First-principles data

According to DFT (PBEsol), Ag$_6$Ga in C2/m, no. 12 has a bulk modulus of 115 GPa. According to DFT-LDA, Ba4O3 in P-43m has a longitudinal speed of sound in a polycrystal of 3.227 km/s, a transverse speed of sound in a polycrystal of 1.400 km/s and an elastic Debye temperature of 152.3 K. According to rMS-RPBEl, PPdSr in P$\bar{6}$m2, no. 187 has a density of states within about 0.2 eV of the Fermi level of 0.394 states/eV per atom and a mean Fermi velocity of 6.749 10⁵ m/s. At the DFT (PBEsol) level, ordered Mg$_{0.8}$Hg$_{0.2}$O in C2/m, no. 12 shows a hole mass (harmonic mean over directions) of 2.370 m_e, a shear modulus (Hill average) of 72.29 GPa, a Young's modulus (Hill average) of 186.6 GPa, a Poisson's ratio (Hill average) of 0.291 and a longitudinal speed of sound in a polycrystal of 6.384 km/s. At the HSE06 hybrid DFT level, Sn2TeS2 in C2/m (remark: doubtful: it includes the strain energy of another functional's geometry) shows a formation energy of -0.24 eV per atom. At the DFT-LDA level, Ag$_5$Pt in Pmmm, no. 47 shows a calculated band gap of 0.00 eV. At the r2SCAN meta-GGA level, Cl$_4$Cu$_2$Zn in I$\bar{4}$2m, no. 121 (at 16 GPa) shows a lattice constant a of 4.861 Å, a lattice constant c of 9.798 Å, a density of 4.794 g/cm³, a mean distance to the nearest neighbour of 2.195 Å and a mean distance from the Zn site to its 4 nearest neighbours of 2.202 Å. At the vdW-DF-cx level, Al$_3$CuPtTi in Pmm2, no. 25 shows a formation energy of -0.44 eV per atom. According to r2SCAN meta-GGA, Al$_2$B$_2$GaP$_5$ in R3m, no. 160 has an electron effective mass of 0.40 electron masses. At the PBEsol+D3(BJ)-ATM level, CsRbTe in P4/nmm, no. 129 (+1.5% biaxial strain in the (001) plane) shows a volume of 50.8 Å³ per atom. According to HSE06 hybrid DFT, AlBIn$_2$N$_4$ in I$\bar{4}$, no. 82 (+1% uniaxial strain along [110]) has a calculated smallest direct gap of 2.575 eV. At the HISS level, CoPdNi4 in P3m1 (+2.4% uniaxial strain along [11-20]) (remark: doubtful: the cell isn't fully relaxed) shows a calculated band gap of 0.00 eV. According to DFT (PBEsol), As$_2$Cs$_2$HgNa$_2$ in R$\bar{3}$m, no. 166 (remark: without LO-TO splitting) has a highest zone-center phonon of 238 cm⁻¹. At the DFT (PBEsol) level, Ga2O3 in C2/m (remark: without LO-TO splitting) shows a highest zone-center phonon of 716 cm⁻¹. Experimentally, Ga2O3 (beta, monoclinic, C2/m) has a highest zone-centre phonon of 767.3 cm⁻¹ (293 K, polarized micro-Raman). At the rVV10 level, Ag$_2$I$_6$Te in R$\bar{3}$, no. 148 shows a formation energy of -0.51 eV per atom. According to r²SCAN+D3(BJ)-ATM, HfO$_6$SnSr$_2$ in C2/m, no. 12 has a lowest optical phonon at the zone centre (negative if imaginary) of 68.02 cm⁻¹, a mean electronic relative permittivity of 3.928 and a long-wavelength refractive index (mean over directions) of 1.982. At the DFT (PBEsol) level, MgPbSSe$_5$Sn$_4$ in Pm, no. 6 shows an elastic Debye temperature of 223.4 K. At the DFT (PBEsol) level, Cd$_5$OSe$_4$ in I$\bar{4}$m2, no. 119 (remark: without LO-TO splitting) shows a highest zone-center phonon of 340 cm⁻¹. At the r2SCAN meta-GGA level, AuBr$_3$Cs$_4$ in Cmmm, no. 65 (remark: without LO-TO splitting) shows a highest zone-center phonon of 82 cm⁻¹. According to DFT (PBEsol), GaInTiZr in P4mm, no. 99 has a resistivity times mean free path, ρλ (mean over directions) of 13.09 10⁻¹⁶ Ω m², a resistivity times mean free path, ρλ (in the basal plane) of 9.955 10⁻¹⁶ Ω m², a resistivity times mean free path, ρλ (along c) of 35.44 10⁻¹⁶ Ω m², a Poisson's ratio (Hill average) of 0.273, a longitudinal speed of sound in a polycrystal of 5.112 km/s and a transverse speed of sound in a polycrystal of 2.856 km/s. At the DFT (PBEsol) level, C$_2$GeTi$_4$Zn in P$\bar{6}$m2, no. 187 (remark: without LO-TO splitting) shows a highest zone-center phonon of 655 cm⁻¹. According to DFT (PBEsol), Al$_6$As$_5$Sb in P3m1, no. 156 has a bulk modulus of 68 GPa. At the r2SCAN meta-GGA level, BInN$_2$ in P$\bar{4}$m2, no. 115 shows an electron effective mass of 0.18 electron masses. According to mBEEF, ordered Ba$_{0.75}$Ca$_{0.25}$Te in Cmmm, no. 65 (remark: doubtful) has an electron effective mass of 0.42 electron masses.